DFT results

We ran vdW-DF3-opt2 on tolbachite (CuCl2) and found that its spin magnetic moment μ_S on the copper atom is 0.45 μ_B. Measurements on CuCl2 (C2/m) find an ordered moment of 0.5 μB (for Cu, at 2 K, by neutron diffraction, on a powder). When orthorhombic CuGeO3 is calculated with HSEsol, the spin magnetic moment μ_S on the copper atom is 0.76 μ_B.